1. In3GaPAs3 in Pmm2: LAK computed largest spacing between adjacent energy levels near the Fermi level 0.878 eV, computed energy gap between occupied and unoccupied states 0.878 eV
2. KInBr2 in P-3m1: HSE06 computed largest spacing between adjacent energy levels near the Fermi level 3.513 eV, computed energy gap between occupied and unoccupied states 3.513 eV
3. GaAlO3 in R32, Ge_Ga defect, 12.5% Ge doping: PBEsol computed largest spacing between adjacent energy levels near the Fermi level 3.048 eV, computed energy gap between occupied and unoccupied states 0.000 eV; vs experimental value: GaAlO3 (alloy, R-3c): band gap 6.45 eV (film, XPS energy-loss onset)
4. HfSSe in P3m1, S_i× defect, 27-atom host supercell: PBE+D3(BJ) computed largest spacing between adjacent energy levels near the Fermi level 0.624 eV, computed energy gap between occupied and unoccupied states 0.624 eV